Computed values

compound	symmetry	lab value	method	volume [Å³ per atom]
Ir2Pa2Y3	C2, #5	-	r2SCAN	26.0
Al3Pd2Y	P6/mmm, #191	-	r2SCAN	17.4
antiperovskite SnFe3N	-	-	PBE	11.8
Mn2MoP12	C2/c, #15	-	r2SCAN	14.5
Ir3ThLa2C3	Pmmm, #47	-	r2SCAN	19.0
ordered Hg0.5Zn1.5Al	P6_3/mmc, #194	-	r2SCAN	16.5
ScHg2NaO4	C2/m, #12	-	r2SCAN	14.8
hexagonal In2ZnS4	P6_3mc, #186	volume 22.63 Å³/atom (diffraction)	r2SCAN+rVV10	22.7
HfCs2S3	Cmcm, #63	-	r2SCAN+rVV10	32.8
NiSi3P4	I-42m	volume 17.22 Å³/atom (diffraction)	r2SCAN+rVV10	17.2
Ni2CaLiN2	P-4m2, #115	-	r2SCAN	12.6
PbLi2Ge	Fm-3m, #225	-	r2SCAN+rVV10	18.5